Compound  Symmetry  System  lab value  Theory  Ionization potential (IP) [eV]
2H-WS2  P63/mmc  sheet, 2 layers  WS2 (R3m): ionisation energy 5.74 eV (film, 1 layer)  rev-vdW-DF2  5.56